DFT results

Compound & Space group & Case & experimental value & Method & Result \\
\hline
rocksalt LiH & - & - & longitudinal speed of sound 10.05 km/s (polycrystal, 298 K, 7Li isotope, ultrasound), transverse speed of sound 6.75 km/s (polycrystal, 298 K, 7Li isotope, ultrasound), Debye temperature 1190 K (calorimetric, 7Li isotope, low-temperature value) & PBE & polycrystalline longitudinal sound velocity 10.65 km/s; shear sound speed (polycrystalline) 7.204 km/s; Debye characteristic temperature from elastic data 1168 K \\
ZnSe & - & uniaxial strain ∥ [001]: -0.8% & unstrained ZnSe (F-43m): volume 22.55 Å³/atom (diffraction) & PET-OMat-S (machine-learned potential) & volume 23.6 Å^3/atom \\
C & Fd-3m & -1.6% biaxial strain in the (001) plane & unstrained C (Fd-3m): volume 5.67 Å³/atom (283 K, diffraction) & GFN1-xTB (tight binding) & volume 5.4 Å^3/atom \\
TaVC$_2$ & P-3m1 & cell parameters taken from MoVC$_2$ & - & r2SCAN & electronic density of states near the Fermi level (within about 0.2 eV) 0.623 states/eV per atom; average v$_F$ 3.491 10⁵ m/s; intraband plasma frequency ω$_p$ (isotropic average) 5.033 eV; bare in-plane plasma frequency ω$_p$,ab 5.187 eV; c-axis Drude plasma frequency 4.710 eV; bulk resistivity × MFP, directional mean 8.013 10⁻¹⁶ Ω m² \\